Simulation summary

crystal & space group & case & functional & remark & result & experimental value \\
\hline
Nb1 S3 Se1 W1 & #156 & using the WVS3Se cell parameters & rVV10 & - & electronic density of states near the Fermi level (within about 0.2 eV) 0.492 states/eV per atom & - \\
PbCd4SeTe4 & R3m & - & HSE06 & - & calculated lowest direct bandgap 1.418 eV & - \\
fcc tin & - & - & PET-MAD-S 1.6 (machine-learned potential) & - & relative energy ΔE (β-Sn structure = 0) 107.9 meV atom⁻¹ & - \\
Al2 Ta1 Zr1 & #156 & - & PET-MAD-S 1.6 (machine-learned potential) & - & heat of formation -0.05 eV atom⁻¹ & - \\
K1 La1 Pt2 Sb2 & #25 & - & vdW-DF-cx & - & electronic density of states near the Fermi level (within about 0.2 eV) 0.558 states/eV per atom & - \\
GaBBi2 & P3m1 & +1.6% biaxial strain in the (0001) plane & r2SCAN+rVV10 & - & electronic density of states near the Fermi level (within about 0.2 eV) 0.187 states/eV per atom & - \\
Cd1 Ga1 In1 Se4 & #82 & - & r²SCAN & - & mean atomic volume 27.4 Å³/atom & - \\
Ge2 O5 Y2 & #164 & - & rVV10 & - & heat of formation -2.33 eV atom⁻¹ & - \\
Ir3 La1 & #166 & +1.6% (0001) biaxial strain & PBEsol & - & out-of-plane strain normal to (0001) -1.163 % & - \\
rock-salt lanthanum monoselenide & - & - & PBE & - & calculated density 6.364 g/cc; nearest-neighbor distance averaged over all atoms 3.052 Å; unit-cell parameter a 6.104 Å; average nearest-neighbor distance at the 6-coordinate Se site 3.052 Å & a = 6.067 Å (fcc) \\
Cr1 O3 V1 & #155 & - & MACE-MPA-0 (machine-learned potential) & - & mean atomic volume 10.5 Å³/atom & - \\
C49-titanium disilicide & - & - & PBE & doubtful: it includes the strain energy of another functional's geometry & E − E(Fddd) -5.88 meV atom⁻¹ & - \\
Al1 Co4 Ge3 & #146 & - & r²SCAN & doubtful: it includes the strain energy of another functional's geometry & heat of formation -0.18 eV atom⁻¹ & - \\
Hf1 Nb1 Si2 & #47 & - & PBEsol & - & mean atomic volume 16.2 Å³/atom & - \\
Cu2 Li1 & #191 & - & PBEsol & - & mean atomic volume 12.2 Å³/atom & - \\
F6 In1 Y1 & #123 & (110) in-plane biaxial strain of +1.5%, no out-of-plane cell relaxation & PBEsol & - & strain energy 4.855 meV atom⁻¹; average in-plane normal stress (+ tensile, − compressive) 2.618 GPa & - \\
C2 Ge2 Hf1 Si3 & #156 & - & PET-MAD-S 1.6 (machine-learned potential) & - & K0 129 GPa & - \\
ordered Mg0.375Cd0.25Zn0.375O & #156 & +3% axial strain in the [1-100] direction & HSE06@PBE & - & calculated bandgap energy 2.14 eV & - \\
Hg5ZnSSe5 & Pm & - & PBE & - & average nearest-neighbor distance at the 4-coordinate Hg site 2.692 Å & - \\
fcc palladium & - & - & r²SCAN & - & mean atomic volume 14.9 Å³/atom & volume 14.71 Å³/atom (diffraction) \\
tetragonal WSi2 & I4/mmm & - & r²SCAN & - & calculated density 9.892 g/cc; nearest-neighbor distance averaged over all atoms 2.591 Å; unit-cell parameter a 3.213 Å; cell parameter along the c axis 7.805 Å; d_min(W–any atom) 2.613 Å & density 9.87 g/cm³ (tetragonal, theoretical density), a = 3.212, c = 7.88 Å (tetragonal) \\
C2 Hf1 Ta1 & #8 & -3% (001) biaxial strain & LDA & - & electronic density of states near the Fermi level (within about 0.4 eV) 0.254 states/eV per atom & - \\
cuprite-type silver oxide & - & +3.6% shear deformation between [001] and [110] & MACE-MPA-0+D3(BJ) (machine-learned potential) & - & strain energy -0.036 meV atom⁻¹; shearing stress (τ) -0.014 GPa & - \\
Ge1 Li2 S4 Sr1 & #121 & +1.6% (001) biaxial strain & PBE+D3 & - & calculated bandgap energy 2.14 eV & unstrained Ge1 Li2 S4 Sr1 (tetragonal, I-42m): band gap 3.75 eV \\
In4GaAl2P7 & R3m & -3% uniaxial strain along [0001] & PBEsol & - & CBM effective mass 0.15 m_e & - \\
Al10 Nb1 Ti1 & #148 & - & PET-OMAD-S (machine-learned potential) & - & mean atomic volume 15.9 Å³/atom & - \\
O7 Sr1 V3 Y1 & #35 & - & r²SCAN & - & calculated lowest unoccupied minus highest occupied band energy on the Brillouin-zone sampling grid (can exceed the band gap, 0 if smaller than 0.1 eV) 0.59 eV & - \\
CrNbF6 & I4/mmm & - & PBE & doubtful: the gap is so narrow that the bands may be inverted & harmonic average of the effective mass of holes over crystal directions 6.225 m_e & - \\
Al3BN4 & Cm & - & PBE & - & mean atomic volume 9.5 Å³/atom & - \\
Al1 In2 P2 Sb1 & #44 & - & PET-MAD-S 1.6+D3(BJ) (machine-learned potential) & - & mean atomic volume 26.3 Å³/atom & - \\
Cl6 Mg2 Zn1 & #12 & -1% (001) biaxial strain & PBE+D3(BJ) & - & static dielectric constant κ 6.3 & - \\
zinc metasilicate & #155 & +1.2% axial strain in the [0001] direction & LDA & - & mean atomic volume 8.7 Å³/atom & unstrained ZnSiO3 (C2/c): volume 11.05 Å³/atom (diffraction) \\